LiSr2CoN2 (P42/mnm): calculated and measured properties

Lattice constant c
- expt.: 7.307 Å (single crystal, 293 K, single-crystal X-ray diffraction)
- expt.: 7.353 Å (single crystal, 293 K, single-crystal X-ray diffraction)
- calculated, DFT (PBE): 7.365 Å

Lattice constant a
- expt.: 5.424 Å (single crystal, 293 K, single-crystal X-ray diffraction)
- expt.: 5.433 Å (single crystal, 293 K, single-crystal X-ray diffraction)
- calculated, DFT (PBE): 5.387 Å